Simulation summary

1. MnRuP (P-62m): DFT-PBE maximum magnetic moment on an individual atom 3.19 μB, saturation magnetic polarisation J$_s$ 0.00 T, absolute value of the spin polarization at E$_F$ 0.0 %, ferromagnetic stabilization energy relative to the lowest competing magnetic order -47 meV per magnetic atom
2. Co$_6$Fe$_6$Sc (C2/m): DFT-r2SCAN density ρ 7.80 g/cm3, ΔE vs. competing phases 70 meV/atom, energy of cohesion 4.81 eV per atom, density of states at the Fermi energy 0.34 per eV per atom
3. ThCl$_2$F$_2$ (C2/m): DFT-r2SCAN ΔE$_f$ -3.44 eV per atom
4. β-indium(I) chloride: r2SCAN+rVV10 atomic volume 30.6 Å³ per atom; vs measured: InCl (P213): volume 29.56 Å³/atom (diffraction)
5. Sc2Zr2O7 (Cm): DFT-r2SCAN shear modulus of elasticity 79.5 GPa, Young's modulus E 210 GPa
6. GdHfIr2 (Fm-3m): DFT-r2SCAN ΔE$_f$ -0.77 eV per atom
7. BiAuNa$_2$ (Cmcm): DFT-PBE density ρ 6.80 g/cm3, ΔE vs. competing phases -29 meV/atom, energy of cohesion 2.32 eV per atom
8. CoNb (Pm-3m): DFT-r2SCAN shear modulus of elasticity 83 GPa, Young's modulus E 219 GPa
9. Ba$_2$SeCl$_2$ (P-3m1): DFT-PBE total magnetic moment per atom 0.00 μB/atom
10. CaTl$_2$O$_2$ (P-3m1): r2SCAN+rVV10 density ρ 8.47 g/cm3, ΔE vs. competing phases -22 meV/atom, energy of cohesion 4.27 eV per atom
11. Rb$_2$SrSe$_2$O$_8$ (R-3m): DFT-r2SCAN ΔE$_f$ -1.70 eV per atom
12. HfW2O8 (P2/c): r2SCANh calculated minimum direct band gap 4.79 eV, calculated E$_g$^SOC 4.63 eV, density ρ 8.14 g/cm3, ΔE vs. competing phases 53 meV/atom
13. Hg3IBr5 (Cc): r2SCAN+rVV10 atomic volume 32.6 Å³ per atom
14. BeK$_3$F$_5$ (I4/mcm): DFT-r2SCAN ΔE$_f$ -3.24 eV per atom
15. AlAcSm (Pnma): DFT-PBEsol f-electron excitation energy to the unoccupied bands in the Hubbard-I approximation 5.5 eV
16. VNiBaS$_3$ (Cmcm): DFT-r2SCAN (remark: the magnetic order is undecided) total magnetic moment per atom 0.17 μB/atom
17. InSb$_2$S$_4$Cl (C2/m): DFT-HSE06 calculated energy band gap 2.20 eV; vs measured: band gap 1.8 eV (UV-vis diffuse reflectance)
18. Au$_2$HgO$_2$ (C2/c): r2SCAN+rVV10 ΔE$_f$ -0.13 eV per atom
19. Os$_2$Sc$_3$Si (Fd-3m): DFT-r2SCAN ΔE$_f$ -0.57 eV per atom
20. KMn2F7 (C2/c): r2SCAN+U atomic volume 15.1 Å³ per atom
21. PH$_5$Cl$_4$ (Cm): r2SCAN+rVV10 density ρ 1.71 g/cm3, ΔE vs. competing phases 11 meV/atom, energy of cohesion 2.58 eV per atom
22. HfOS (P213): DFT-r2SCAN total magnetic moment per atom 0.00 μB/atom
23. CsTl2Au3Te3 (R-3c), no spin: r2SCAN+rVV10 density ρ 8.48 g/cm3, energy of cohesion 3.07 eV per atom
24. MnNiNaO$_4$ (P2$_1$/m), double counting: following, kelvin: 600: PBEsol+DMFT at 600 K magnetic-ion contribution to the states at the poorer edge of that gap 0.0 %
25. Sn$_5$Ba (P6/mmm): DFT (LDA) density ρ 7.21 g/cm3, density of states at the Fermi energy 0.45 per eV per atom
26. Ni$_2$VHf$_3$Si$_4$ (Cm): DFT-r2SCAN ΔE$_f$ -0.78 eV per atom
27. CsC$_8$P (C2/m): r2SCAN+rVV10 ΔE$_f$ -0.03 eV per atom
28. K$_2$SrO$_4$ (I-42d): DFT-r2SCAN density ρ 3.01 g/cm3, ΔE vs. competing phases 81 meV/atom, energy of cohesion 3.64 eV per atom
29. Mn$_2$YCaO$_6$ (Pmn2$_1$): r2SCAN+U maximum magnetic moment on an individual atom 3.11 μB, saturation magnetic polarisation J$_s$ 0.76 T, absolute value of the spin polarization at E$_F$ 100 %, ferromagnetic stabilization energy relative to the lowest competing magnetic order 28.7 meV per magnetic atom
30. PtCa (Cmcm), nonmagnetic calculation: DFT-r2SCAN calculated energy band gap 0.00 eV
31. CaAgBi (P63mc): HSE06+D3 ΔE$_f$ -0.70 eV per atom
32. Bi$_2$Ag$_3$KO$_6$ (C2): DFT-r2SCAN total magnetic moment per atom 0.00 μB/atom